formula, symmetry, system, method, remark, result, observed
PtAu, P-3m1, -, r²SCAN, -, lattice constant a 2.799 Å; lattice constant c 9.662 Å; density 19.86 g/cm³; mean distance to the nearest neighbour 2.799 Å, -
BaSrMgAs2, Cmc21, at 1.5 GPa, r²SCAN, -, lattice constant a 4.508 Å; lattice constant b 17.41 Å; lattice constant c 7.518 Å; density 4.492 g/cm³; mean distance to the nearest neighbour 2.875 Å; shortest distance from Sr to its first shell of neighbours 3.039 Å, -
ordered Cs0.5Rb1.5Se, P-4m2, -, HSE06, -, lattice constant a 5.778 Å; lattice constant c 8.171 Å; density 3.331 g/cm³; mean distance to the nearest neighbour 3.527 Å; mean distance from Se to its 8 nearest neighbours 3.538 Å, -
La1 O2, Amm2, -, HSE06, -, lattice constant a 4.297 Å; lattice constant b 3.736 Å; lattice constant c 11.55 Å; density 6.122 g/cm³; mean distance to the nearest neighbour 2.064 Å; mean distance from La to its 4 nearest neighbours 2.370 Å, -
Ta2AlC MAX phase, P6_3/mmc, -, r²SCAN, -, lattice constant a 3.075 Å; lattice constant c 13.93 Å; density 11.67 g/cm³; mean distance to the nearest neighbour 2.344 Å; shortest distance from Ta to its first shell of neighbours 2.177 Å; longest distance from Ta to its first shell of neighbours 2.177 Å, "a = 3.07, c = 13.8 Å (MAX phase), density 11.46 g/cm³"
ordered Sc0.25In0.5Al0.25N, Cmmm, under 4.5 GPa pressure, HSE06, -, lattice constant a 6.288 Å; lattice constant b 8.878 Å; lattice constant c 3.159 Å; density 6.734 g/cm³; mean distance to the nearest neighbour 2.170 Å; shortest distance from N to its first shell of neighbours 2.091 Å, -
Ba2SrS3, P-3m1, -, HSE06, -, lattice constant a 4.441 Å; lattice constant c 10.90 Å; density 4.089 g/cm³; mean distance to the nearest neighbour 3.125 Å; mean distance from S to its 6 nearest neighbours 3.143 Å, -
Al1 Ge1 Ta4, I422, -, r²SCAN, -, lattice constant a 6.287 Å; lattice constant c 5.111 Å; density 13.53 g/cm³; mean distance to the nearest neighbour 2.645 Å; mean distance from Al to its 10 nearest neighbours 2.663 Å, -
Au5 Pt1, C2/m, -, r²SCAN, -, lattice constant a 9.553 Å; lattice constant b 2.963 Å; lattice constant c 7.992 Å; density 19.08 g/cm³; mean distance to the nearest neighbour 2.852 Å; β of the conventional cell 114.8 °, -
ordered Hf0.8Zr0.2S1.8Te0.2, P3m1, under uniaxial strain of +3% in the [11-20] direction, r2SCAN+D3(BJ), -, lattice constant a 3.678 Å; lattice constant c 29.73 Å; density 5.726 g/cm³; mean distance to the nearest neighbour 2.559 Å; shortest distance from Te to its first shell of neighbours 2.852 Å; longest distance from Te to its first shell of neighbours 2.882 Å, -
Ge2 N2 O1, Cmc2_1, biaxially strained by -0.8% in the (001) plane, r²SCAN, -, lattice constant a 9.255 Å; lattice constant b 5.728 Å; lattice constant c 5.131 Å; density 4.621 g/cm³; mean distance to the nearest neighbour 1.782 Å; shortest distance from Ge to its first shell of neighbours 1.755 Å, "Ge2 N2 O1 (Cmc21): a = 9.312, b = 5.755, c = 5.105 Å (time-of-flight neutron diffraction, on the paper's own axes)"
ordered In0.75Al0.25Sb0.5As0.5, C2, under 1 GPa pressure, HSE06, -, lattice constant a 13.75 Å; lattice constant b 6.194 Å; lattice constant c 6.187 Å; density 5.378 g/cm³; mean distance to the nearest neighbour 2.580 Å; shortest distance from As to its first shell of neighbours 2.468 Å, -
AlPS4, I-4, +1% biaxial strain in the (001) plane, r²SCAN, -, lattice constant a 5.646 Å; lattice constant c 8.615 Å; density 2.252 g/cm³; mean distance to the nearest neighbour 2.086 Å; shortest distance from P to its first shell of neighbours 2.049 Å; longest distance from P to its first shell of neighbours 2.049 Å, -
Co1 Cu2 Ni3 Sn2, Fmmm, -, r²SCAN, -, lattice constant a 7.079 Å; lattice constant b 7.600 Å; lattice constant c 7.651 Å; density 9.673 g/cm³; mean distance to the nearest neighbour 2.597 Å; shortest distance from Ni to its first shell of neighbours 2.597 Å, -
NbSn3S8, P-3m1, -, r2SCAN+rVV10, -, lattice constant a 7.313 Å; lattice constant c 5.871 Å; density 4.308 g/cm³; mean distance to the nearest neighbour 2.525 Å, -
AlB2-type zirconium diboride, -, under uniaxial strain of -1.6% in the [1-100] direction, r²SCAN, -, lattice constant a 3.129 Å; lattice constant c 3.568 Å; density 6.142 g/cm³; mean distance to the nearest neighbour 2.043 Å; shortest distance from Zr to its first shell of neighbours 2.535 Å; longest distance from Zr to its first shell of neighbours 2.549 Å, "unstrained ZrB2 (P6/mmm): a = 3.169, c = 3.53 Å, density 6.085 g/cm³"
Cr1 Rh2, P6_3/mmc, biaxially strained by -1% in the (11-20) plane, r²SCAN, -, lattice constant a 2.636 Å; lattice constant c 12.69 Å; density 11.12 g/cm³; mean distance to the nearest neighbour 2.505 Å; shortest distance from Cr to its first shell of neighbours 2.505 Å; longest distance from Cr to its first shell of neighbours 2.668 Å, -
Cl6 H1 Os1, C2/m, under 2 GPa pressure, r2SCAN+rVV10, -, lattice constant a 5.932 Å; lattice constant b 10.09 Å; lattice constant c 5.893 Å; density 4.131 g/cm³; mean distance to the nearest neighbour 2.000 Å, -
ordered K1.5Rb0.5AgSb, Pm, -, GGA-PBEsol, -, lattice constant a 6.580 Å; lattice constant b 6.235 Å; lattice constant c 6.825 Å; density 4.046 g/cm³; mean distance to the nearest neighbour 3.133 Å; β of the conventional cell 104.0 °, -
SiSSe, C2/m, -1.5% biaxial strain in the (001) plane, HSE06+D3, -, lattice constant a 11.65 Å; lattice constant b 5.609 Å; lattice constant c 5.716 Å; density 2.812 g/cm³; mean distance to the nearest neighbour 2.171 Å; shortest distance from S to its first shell of neighbours 2.125 Å, "unstrained SiSSe (phase not stated): density 2.67 g/cm³ (orthorhombic, shock-synthesised, X-ray density)"
K4Cu4SeS3, Imm2, -2.4% biaxial strain in the (010) plane, HSE06, -, lattice constant a 3.955 Å; lattice constant b 19.35 Å; lattice constant c 6.859 Å; density 3.706 g/cm³; mean distance to the nearest neighbour 2.610 Å; shortest distance from Cu to its first shell of neighbours 2.210 Å, -
Mg1 O6 Sr2 Te1, C2/m, -, HSE06, -, lattice constant a 9.685 Å; lattice constant b 5.592 Å; lattice constant c 5.622 Å; density 5.663 g/cm³; mean distance to the nearest neighbour 2.057 Å; β of the conventional cell 125.4 °, -
Br1 S1 Tb1, Pmmn, -, rVV10, not the ground state, lattice constant a 4.129 Å; lattice constant b 5.412 Å; lattice constant c 7.918 Å; density 5.085 g/cm³; mean distance to the nearest neighbour 2.781 Å, "Br1 S1 Tb1 (monoclinic, P21/c): density 5.79 g/cm³ (X-ray density)"
Ag2 Ge1 Hg1 S3 Te1, Cm, -, r²SCAN, -, lattice constant a 8.342 Å; lattice constant b 8.043 Å; lattice constant c 7.194 Å; density 5.924 g/cm³; mean distance to the nearest neighbour 2.404 Å; β of the conventional cell 124.1 °, -
ordered In0.25Ga0.75As, Pmm2, -, HSE06, -, lattice constant a 4.087 Å; lattice constant b 8.195 Å; lattice constant c 5.789 Å; density 5.341 g/cm³; mean distance to the nearest neighbour 2.482 Å; shortest distance from As to its first shell of neighbours 2.453 Å, -
scheelite-type barium tungstate, -, -, HSE06, -, lattice constant a 5.655 Å; lattice constant c 12.73 Å; density 6.283 g/cm³; mean distance to the nearest neighbour 1.940 Å; mean distance from Ba to its 8 nearest neighbours 2.782 Å, "a = 5.615, c = 12.733 Å (powder, diffraction), density 6.4 g/cm³ (tetragonal)"
N2Se3O2, C2/c, -, rVV10, doubtful, lattice constant a 16.15 Å, -
Al1 Au2, Fm-3m, -, r²SCAN, -, lattice constant a 6.041 Å; density 12.68 g/cm³; mean distance to the nearest neighbour 2.616 Å, -
Br1 I1 Pb1, C2/m, -, r2SCAN+rVV10, -, lattice constant a 15.29 Å; lattice constant b 4.491 Å; lattice constant c 7.719 Å; density 5.878 g/cm³; mean distance to the nearest neighbour 3.106 Å; β of the conventional cell 118.0 °, -
B19 NbPt, -, under uniaxial strain of +0.8% in the [001] direction, r²SCAN, -, lattice constant a 4.612 Å; lattice constant b 2.784 Å; lattice constant c 5.072 Å; density 14.68 g/cm³; mean distance to the nearest neighbour 2.784 Å; shortest distance from Pt to its first shell of neighbours 2.784 Å, -
ordered Hg0.5Zn0.5Se, Cm, -, r²SCAN, -, lattice constant a 13.84 Å; lattice constant b 4.158 Å; lattice constant c 7.290 Å; density 6.804 g/cm³; mean distance to the nearest neighbour 2.508 Å; β of the conventional cell 99.51 °, -
ordered In0.25Ga0.25Al0.5Sb, P-4m2, -, r²SCAN, -, lattice constant a 4.426 Å; lattice constant c 12.52 Å; density 4.914 g/cm³; mean distance to the nearest neighbour 2.693 Å, -